DFT (r2SCAN) gives ScOF [Pmn2₁, #31] a net spin moment of 0.00 μB per atom.
r²SCAN+rVV10 gives PdAsPo [P213] a net spin moment of 0.00 μB per atom.
hybrid DFT (HSE06) predicts that rhombohedral BS has a calculated band gap of 3.26 eV. Experiment gives it a band gap of 3.1 eV (rhombohedral layered r-BS, powder, 300 K, UV-visible absorption spectroscopy).
DFT (r2SCAN) predicts that LiCa3Ag2P3 [Amm2] has an atomic volume of 19.6 A^3/atom.